Simulation summary

hybrid DFT (HSE06) gives Al3W [I4/mmm] a volume of 14.9 Å³/atom. DFT-PBEsol gives AsIn3N2 [I-4m2] a volume of 19.1 Å³/atom. Experimentally, CH8AsN3O4 (P21/c) at ambient pressure has a volume of 9.58 Å³/atom (295 K, diffraction). HSE06+D3 predicts that CH8AsN3O4 [P21/c] (at 2 GPa) has a volume of 8.5 Å³/atom. DFT-PBEsol predicts that AlCo2Cu2Ir [Imm2] has a volume of 12.2 Å³/atom. PET-OMat-S (machine-learned potential) predicts that NbNi2Si3 [R3m] has a volume of 14.4 Å³/atom. DFT (r2SCAN) gives B2BaNa2O6Sr [Cm] ((100) biaxial strain, ε = +1%) a volume of 13.0 Å³/atom. DFT (r2SCAN) predicts that B3Zr2 [Cmcm] (uniaxially strained by +2% along [001]) has a volume of 11.7 Å³/atom. MACE-MPA-0 (machine-learned potential) predicts that Sb2SrV [R-3m] (remark: doubtful: it relaxed to a cell whose proportions differ from the given one's by over 8%) has a volume of 27.8 Å³/atom.